Computed values

Ru₅Cu₂Al₃ in P2/m, #10, pressure: 10 GPa by PET-OMat-S (machine-learned potential) => average volume per atom 12.7 A^3/atom
Fe₂PtNi₅ in Pmmm, #47 by PET-OMat-S (machine-learned potential) => average volume per atom 11.7 A^3/atom
FePdAs₂Se₂ in P2₁, #4, pressure: 7.5 GPa by DFT (LDA) => average volume per atom 15.9 A^3/atom
Ta₃S₂ in Aem2, #39 by MACE-MPA-0 (machine-learned potential) => average volume per atom 18.4 A^3/atom [experiment: volume = 18.05 Å³/atom (diffraction)]
LiLaCdP2 in Pmmm, at 10 GPa by DFT-PBE => average volume per atom 18.0 A^3/atom
HfV₂TiO₈ in Cmm2, #35 by PET-OMat-S (machine-learned potential) => average volume per atom 11.0 A^3/atom
TiVO₄ in I4̄m2, #119, ε_[001] = -2.4%, uniaxial by DFT-PBE => average volume per atom 11.2 A^3/atom
Ge2InBiTe5 in P-3m1 by rev-vdW-DF2 => average volume per atom 30.4 A^3/atom
ordered Zr₀.₂₅Ti₀.₇₅N in Cmmm, #65, ε_[100] = +3%, uniaxial by CHGNet 0.3.0 (machine-learned potential) => average volume per atom 10.4 A^3/atom
Sr2InPO6 in Fm-3m by DFT (LDA) => average volume per atom 11.2 A^3/atom
Cs2PdC2 in P-3m1 by DFT (LDA) => average volume per atom 26.8 A^3/atom [experiment: volume = 29.02 Å³/atom (diffraction)]
Sn₂GeSiO₈ in Cmmm, #65 by rigid-ion Morse (force field) => average volume per atom 10.4 A^3/atom
rock-salt CsCl in Fm3̄m, #225 by PET-OMat-S (machine-learned potential) => average volume per atom 44.4 A^3/atom [experiment: volume = 43.24 Å³/atom (diffraction)]
ordered Si₀.₅Ge₀.₂₅Sn₀.₂₅ in Cm, #8, ε_[100] = -2.4%, uniaxial by DFT (LDA) => average volume per atom 23.1 A^3/atom
AlTaO4 in Cmc21 by MACE-MPA-0 (machine-learned potential) => average volume per atom 12.2 A^3/atom [experiment: AlTaO4 (C2/m): volume = 11.73 Å³/atom (diffraction)]
ordered Hf₀.₈Ti₀.₂N in I4/mmm, #139, +0.5% (001) biaxial strain by DFT (r2SCAN) => average volume per atom 11.3 A^3/atom
Mn₂PI in P6̄m2, #187 by DFT-PBE (remark: not the ground state) => average volume per atom 20.0 A^3/atom
willemite-II Si₃N₄, +2% (001) biaxial strain by PET-OMAD-S+D3(BJ) (machine-learned potential) => average volume per atom 9.6 A^3/atom [experiment: unstrained Si3N4 (P63/m): volume = 10.39 Å³/atom (200 K, diffraction)]
cubic perovskite BaNbO3 in Pm-3m, +0.75% uniaxial strain along [110] by DFT-PBE => average volume per atom 14.0 A^3/atom [experiment: unstrained BaNbO3 (Pm-3m): volume = 13.18 Å³/atom (diffraction)]
CdZnSeTe in R3m, #160, -0.8% (0001) biaxial strain by Stillinger-Weber (force field) => average volume per atom 27.8 A^3/atom
ordered AlP₀.₅As₀.₅ in P2₁3, #198 by DFT-PBE => average volume per atom 20.3 A^3/atom
ZrHf₂SSe₅ in P3m1, #156, ε_[0001] = -0.5%, uniaxial by rVV10 => average volume per atom 25.2 A^3/atom
ordered Si₀.₅Ge₀.₅ in P6₃/mmc, #194 by DFT (LDA) => average volume per atom 17.2 A^3/atom
CdCr2SiO6 in P-3m1 by DFT-PBEsol => average volume per atom 11.4 A^3/atom